Calculated properties

Formula  Space group  Theory  Calculated band gap Eg [eV]  measured
BaGa₂SiS₆  No. 1  DD-RSH-CAM with spin-orbit coupling  4.32  BaGa2SiS6 (alloy, R3): band gap = 3.75 eV
γ-indium(II) selenide  -  DD-RSH-CAM with spin-orbit coupling  1.44  band gap = 1.25 eV (γ, single crystal, 298 K, PL peak energy, exfoliated multilayer flake about 20 nm thick, photoluminescence)